{"compound": "tetragonal HfSnO4", "space_group": "I41md, no. 109", "method": "PBE0@PBE", "theoretical direct band gap [eV]": 4.829}
{"compound": "rhombohedral ZnMgO2", "space_group": "R3m, no. 160", "system": "(11-20)-oriented surface, t_film = 9.7 Å", "experiment": "ZnMgO2 (alloy, P63mc): band gap = 4.5 eV (film)", "method": "HSE06@PBE", "theoretical direct band gap [eV]": 3.712}
{"compound": "zinc-blende SiGe", "system": "(110)-oriented surface, H-passivated thin film, t = 9.8 Å", "method": "revTPSS", "theoretical direct band gap [eV]": 1.040}
{"compound": "aluminium arsenide", "system": "thin film exposing the (110) face, thickness: approx. 12 Å", "method": "LDA", "theoretical direct band gap [eV]": 1.595}
{"compound": "B1 scandium(III) nitride", "system": "(001)-oriented surface, t_film = 13.6 Å", "experiment": "bulk ScN (rock-salt, Fm-3m): smallest direct gap = 2.1 eV", "method": "r2SCAN", "theoretical direct band gap [eV]": 0.335}
{"compound": "HgPSe3", "space_group": "C2/c", "system": "sheet, 1 layer", "method": "r2SCAN+rVV10", "theoretical direct band gap [eV]": 1.779}
{"compound": "tetragonal ScCsF4", "space_group": "I-4m2, no. 119", "system": "(100)-oriented surface, t_film = 16.2 Å", "method": "optB88-vdW", "theoretical direct band gap [eV]": 5.707}
{"compound": "rhombohedral AlYN2", "space_group": "R-3m, no. 166", "system": "(11-20)-oriented surface, t_film = 9.6 Å", "method": "HSE06", "theoretical direct band gap [eV]": 2.426}
{"compound": "orthorhombic hafnium(IV) oxide", "space_group": "Pca21, no. 29", "system": "(100)-oriented surface, t_film = 7.8 Å", "experiment": "bulk HfO2 (monoclinic, P21/c): smallest direct gap = 5.61 eV (powder, 300 K, diffuse reflectance)", "method": "HSE06@PBE", "theoretical direct band gap [eV]": 5.928}
{"compound": "trigonal GaScS3", "space_group": "P3m1, no. 156", "system": "freestanding sheet, layer count 1", "method": "PBE+D3(BJ)", "theoretical direct band gap [eV]": 1.071}
{"compound": "high-temperature clinoenstatite (magnesium metasilicate)", "system": "(001)-oriented surface, t_film = 7.4 Å", "experiment": "bulk MgSiO3 (enstatite, Pbca): band gap = 8.8 eV (300 K, normal-incidence specular reflectance)", "method": "PBE", "theoretical direct band gap [eV]": 2.674}
{"compound": "orthorhombic hafnium germanate", "space_group": "Cmmm, no. 65", "system": "(100)-oriented surface, t_film = 6.5 Å", "method": "PBE", "theoretical direct band gap [eV]": 1.629}
{"compound": "rutile germanium(IV) oxide", "space_group": "P42/mnm, no. 136", "system": "(100)-oriented surface, t_film = 11.1 Å", "experiment": "bulk GeO2 (rutile, P42/mnm): band gap = 4.68 eV (10 K, optical absorption)", "method": "HSE06@PBE", "theoretical direct band gap [eV]": 3.735}
{"compound": "tetragonal CaSrPBr", "space_group": "P4/mmm, no. 123", "system": "(110)-oriented surface, t_film = 12.3 Å", "method": "revPBE+D3", "theoretical direct band gap [eV]": 0.575}
{"compound": "rhombohedral magnesium germanium nitride", "space_group": "R-3m, no. 166", "experiment": "MgGeN2 (Pna21): band gap = 4.28 eV (film, optical transmittance)", "method": "HSE03", "theoretical direct band gap [eV]": 3.957}
{"compound": "rhombohedral caesium hexafluoroantimonate", "space_group": "R-3, no. 148", "system": "(11-20)-oriented surface, t_film = 4.1 Å", "method": "PBE", "theoretical direct band gap [eV]": 5.313}
{"compound": "orthorhombic hafnium titanate", "space_group": "Pmma, no. 51", "system": "(100)-oriented surface, t_film = 3.9 Å", "method": "WC", "theoretical direct band gap [eV]": 2.933}
{"compound": "AlBN2", "system": "thin film exposing the (010) face, film thickness ~10 Å, plane indexed on the ordered lattice", "method": "r2SCAN", "theoretical direct band gap [eV]": 2.530}
{"compound": "orthorhombic bismuth selenide iodide", "space_group": "Pnma, no. 62", "system": "(010)-oriented surface, t_film = 8.4 Å", "experiment": "BiSeI (Pnma): smallest direct gap = 1.39 eV (film, room-temperature photoluminescence peak)", "method": "HSE06", "theoretical direct band gap [eV]": 2.685}
{"compound": "monoclinic Sb4SSeTe4", "space_group": "Pm, no. 6", "system": "freestanding sheet, number of layers: 2", "method": "HSE06@PBE", "theoretical direct band gap [eV]": 0.686}
{"compound": "monoclinic yttrium orthoniobate", "space_group": "P21, no. 4", "system": "(100)-oriented surface, t_film = 5.1 Å", "experiment": "bulk YNbO4 (C2/c): band gap = 4.1 eV", "method": "HSE06@PBE", "theoretical direct band gap [eV]": 4.662}
{"compound": "wurtzite magnesium telluride", "system": "(10-10)-oriented surface, t_film = 4.0 Å", "experiment": "bulk MgTe (β, wurtzite, P63mc): band gap = 3.49 eV (direct)", "method": "HSE06@PBE", "theoretical direct band gap [eV]": 3.598}
{"compound": "tetragonal ZnCd2S2Se", "space_group": "I-4m2, no. 119", "system": "(100)-oriented surface, t_film = 8.1 Å", "method": "vdW-DF-cx", "theoretical direct band gap [eV]": 1.716}
{"compound": "karrooite (magnesium dititanate)", "space_group": "Cmcm, no. 63", "system": "(001)-oriented surface, t_film = 15.0 Å", "experiment": "bulk MgTi2O5 (pseudobrookite, Cmcm): band gap = 3.4 eV", "method": "PBEsol", "theoretical direct band gap [eV]": 2.647}